Calculations on Ag1 In2 Li1 Se4 (C2) with HSE06 yield a computed band gap of 1.81 eV. With MACE-MPA-0 (machine-learned potential), we obtain for Cs2 I6 In1 La1 (P4/mmm) (remark: without LO-TO splitting) an ω_max(Γ) of 133 cm-1. Calculations on Co3 Fe3 Mn1 Pt1 (P4mm) (-1% isotropic strain within the (001) plane) with PBEsol (remark: not the ground state) yield a computed band gap of 0.00 eV. Calculations on In3Al2P4As (R3m) with PBEsol yield a volume per atom of 23.8 Å³ per atom. With PBEsol, we obtain for CsCl-type CoGa (-0.75% isotropic strain within the (111) plane) a volume per atom of 11.3 Å³ per atom. Experiment gives unstrained CoGa (Pm-3m) a volume of 11.98 Å³/atom (diffraction). Calculations on Au1 Cu1 O1 (P2₁/m) (-0.5% isotropic strain within the (100) plane) with HSE06 yield a volume per atom of 15.4 Å³ per atom. With r2SCAN, we obtain for Ba2 Ca1 O6 Ta1 (C2/m) a volume per atom of 15.4 Å³ per atom. Calculations on cadmium metaborate (CdB₂O₄) (Cccm) with PBEsol yield an absorption index k at 193 nm of 0.511.